Zn4MgS3Se2 (#160), uniaxial [1-100] strain of +3.6% / HSE06 hybrid DFT / average volume per atom 22.1 Å3/atom
MnO (#131) / HSE06 hybrid DFT (remark: not the ground state; doubtful; without LO-TO splitting) / highest Γ-point phonon frequency 594 cm-1 [measured: MnO (antiferromagnetic, rhombohedrally distorted rocksalt, Fm-3m): highest zone-centre phonon = 292 cm⁻¹ (single crystal, 5 K, far-infrared reflectivity)]